First-principles data

At the optB86b-vdW level, AgZn2AlS4 (I-42m, tetragonal) shows an average electron effective mass of 0.19 m₀.
At the LMBJ level, MgCu2O4 (I41/a, tetragonal) shows a computed minimum direct band gap of 1.703 eV.
According to DSH, H2Ba2SOI2 (Cm, monoclinic) has a computed minimum direct band gap of 5.635 eV.
At the HSE06+D3(BJ) level, SeO2 (C2/c) (remark: doubtful: it relaxed to a cell whose proportions differ from the given one's by over 8%) shows a minimum optical phonon frequency ω_min at the Γ point (imaginary modes negative) of 122.9 cm-1.
At the r²SCAN level, ZrRhAl5 (P4/mmm, tetragonal) shows an electron-phonon resistivity at 300 K of 10.9 uOhm cm.
At the SevenNet-l3i5 (machine-learned potential) level, MgLaCuZn (F-43m, cubic) shows an isotropic shear modulus μ (Hill approximation) of 23.78 GPa, an aggregate Young's modulus Y (VRH) of 63.04 GPa, an elastic stiffness coefficient c11 of 86.77 GPa, an elastic stiffness coefficient c12 of 47.03 GPa, an elastic stiffness coefficient c44 of 26.81 GPa and an isotropic Poisson ratio (VRH) of 0.326.
At the sX-LDA level, 1T-tantalum(IV) selenide (P-3m1, trigonal) ([1-100] axis strained uniaxially by +2%) shows a cell volume per atom of 21.2 Å³/atom. In the lab, unstrained TaSe2 (P63/mmc) shows a volume of 21.58 Å³/atom (diffraction).
According to rMS-RPBEl, Y2GeC (R-3m) has a computed energy gap of 0.00 eV.
At the SevenNet-0 (machine-learned potential) level, YMnCo4 (F-43m, cubic) shows a polycrystalline longitudinal sound velocity of 4.427 km/s, a speed of sound (shear waves, polycrystal) of 1.964 km/s and a Debye temperature ΘD from the average sound velocity of 275.7 K.
At the GGA-PBEsol level, ordered Ga0.4Al0.6As (I-4m2, tetragonal) (remark: without LO-TO splitting) shows a maximum zone-center phonon frequency (no LO-TO splitting) of 385 cm-1.
At the GGA-PBEsol level, ordered Al0.25In0.75Se (Pm-3m, cubic) (same cell size and shape as AlIn3Te4) shows a density of electronic states g(E) within roughly 0.2 eV on either side of the Fermi level of 0.550 states/eV per atom.
At the HSE level, BaLu2O4 (Fd-3m) (on the lattice of BaY2O4) shows a computed energy gap of 4.31 eV.